HfZrO4 (P2/c)
functional: PET-OMat-S (machine-learned potential)
mean atomic volume: 14.4 A^3/atom

CaMg2Ag2 (I4/mmm)
functional: N12
electronic density of states near the Fermi level (within about 0.2 eV): 0.504 states/eV per atom

WRu3 (Pmmn)
functional: DFT-HSE06
electronic density of states near the Fermi level (within about 0.2 eV): 0.784 states/eV per atom

Si₃Te₄ (R3̄m, rhombohedral)
functional: DFT (LDA)
remark: doubtful
electronic density of states near the Fermi level (within about 0.2 eV): 0.496 states/eV per atom

Mg₂As₂O₇ (C2/m, monoclinic), P = 15 GPa
functional: PBEsol0
remark: without LO-TO splitting
highest-frequency Γ mode without LO–TO splitting: 1132 cm⁻¹
expt.: Mg2As2O7 (C2/m) at ambient pressure: highest zone-centre phonon 1006 cm⁻¹ (powder, highest infrared absorption maximum)

Cd₃LiRbO₄ (Cm, monoclinic), under uniaxial strain of +0.5% in the [010] direction
functional: DFT-PBEsol
total energy per atom referenced to zero strain: 0.083 meV atom⁻¹
tension-positive uniaxial stress: 0.350 GPa

CsLiZn2P2 (P-3m1)
functional: HSEsol
calculated VBM–CBM gap: 1.68 eV

CaPdO3 (P63mc)
functional: MS1
mean atomic volume: 13.7 A^3/atom

RhZr₂Mg (P4mm, tetragonal)
functional: MS0
mean atomic volume: 19.6 A^3/atom

Zn₂AgLi (Fm3̄m, cubic)
functional: HISS
calculated VBM–CBM gap: 0.00 eV

Hf2MnNi (Immm)
functional: DFT-r2SCAN
electronic density of states near the Fermi level (within about 0.4 eV): 0.772 states/eV per atom
highest Gamma-point phonon wavenumber of the calculated cell: 228.4 cm⁻¹

AlAuS₂ (P2/c, monoclinic)
functional: r2SCAN+rVV10
m_h* (harmonic average over directions): 0.362 m_e

Sr3OS2 (P-3m1)
functional: DFT-r2SCAN
highest Gamma-point phonon wavenumber of the calculated cell: 337.0 cm⁻¹

SnThRbCsS₄ (P2/m, monoclinic)
functional: DFT-HSE06
mean atomic volume: 30.7 A^3/atom

Ag₂Hf (P6/mmm, hexagonal)
functional: N12
electronic density of states near the Fermi level (within about 0.2 eV): 0.627 states/eV per atom
⟨v_F⟩: 5.168 10⁵ m/s
Hill-averaged shear modulus G_H: 48.96 GPa
Hill Young's modulus E_H: 129.2 GPa
elastic constant C11: 206.5 GPa
elastic constant C12: 95.95 GPa

Hf₃Se₂ (I4/mmm, tetragonal), under uniaxial strain of +1.5% in the [110] direction
functional: r2SCAN+D3(BJ)
remark: without LO-TO splitting
highest-frequency Γ mode without LO–TO splitting: 202 cm⁻¹

Co₃VSe₄ (P4̄3m, cubic)
functional: DFT-r2SCAN
remark: without LO-TO splitting
highest-frequency Γ mode without LO–TO splitting: 358 cm⁻¹

Hf2SnS2Se4 (P3m1), +3% biaxial strain in the (0001) plane
functional: r2SCAN+D3(BJ)
lattice parameter a: 3.841 angstrom
unit-cell parameter c: 18.04 angstrom
mass per unit volume: 6.167 g/cm^3
average nearest-neighbor distance: 2.653 angstrom
shortest Sn–neighbor distance in the first coordination shell: 2.627 angstrom
longest Sn–X distance (X = first-shell neighbor): 2.711 angstrom

hcp Lu, +3% biaxial strain parallel to (112̄0), zero out-of-plane strain
functional: DFT-HSE06
calculated VBM–CBM gap: 0.00 eV
expt.: unstrained Lu (P63/mmc): band gap 0 eV (a metal, no gap)

Sn₂BaO₃ (Imma, orthorhombic)
functional: DFT-PBEsol
conduction-band effective mass: 0.24 m_e

ordered AlAs₀.₂₅P₀.₇₅ (P3m1, trigonal)
functional: PET-OMAD-S (machine-learned potential)
elastic constant C44: 32.68 GPa
ν_H: 0.290
Vickers hardness (empirical model): 5.910 GPa
v_L (polycrystal): 6.974 km/s
polycrystalline transverse sound velocity: 3.794 km/s
Debye temperature from elastic constants: 456.4 K

AuFr₄Br₃ (Cmmm, orthorhombic)
functional: r2SCAN+SOC
conduction-band effective mass: 0.58 m_e

ordered Cd₀.₅Hg₀.₅Te (Pmn2₁, orthorhombic), P = 1 GPa
functional: HISS
calculated smallest direct gap: 1.075 eV

B2 PdCu (Pm-3m), at 16 GPa
functional: DFT-PBEsol
electronic density of states near the Fermi level (within about 0.2 eV): 0.935 states/eV per atom
⟨v_F⟩: 3.267 10⁵ m/s

Ca3As2 (P-3m1)
functional: PBEsol+D3
calculated smallest direct gap: 1.272 eV

Sr₆As₃I₂Cl (C2/m, monoclinic)
functional: DFT-r2SCAN
m_h* (harmonic average over directions): 0.729 m_e
highest Gamma-point phonon wavenumber of the calculated cell: 171.2 cm⁻¹
excess enthalpy over a mechanical mixture of R3̄m Sr₂AsCl and R3̄m Sr₂AsI: 14.36 meV atom⁻¹

CuPt₂Nb (Pmmm, orthorhombic), cell parameters taken from WPt₂Cu
functional: optB88-vdW
electronic density of states near the Fermi level (within about 0.2 eV): 0.551 states/eV per atom
⟨v_F⟩: 5.542 10⁵ m/s

La2Sc3P4As (Imm2), +0.8% biaxial strain in the (010) plane
functional: DFT-PBEsol
mean atomic volume: 22.3 A^3/atom

InMgCa (P4/nmm, tetragonal), P = 4 GPa
functional: MS-PBEl
mean atomic volume: 26.1 A^3/atom

AlIr₂TaCa (I4̄m2, tetragonal)
functional: r2SCAN+D3(BJ)
ρ_0 × λ (∥ c): 12.62 10⁻¹⁶ Ω m²

LiMgSb (P63mc)
functional: TASK
m_h* (harmonic average over directions): 0.395 m_e

MgBa₂S₂Br₂ (I4/mmm, tetragonal), biaxial ε_∥ = -1%, (100) plane
functional: DFT-r2SCAN
mean atomic volume: 29.0 A^3/atom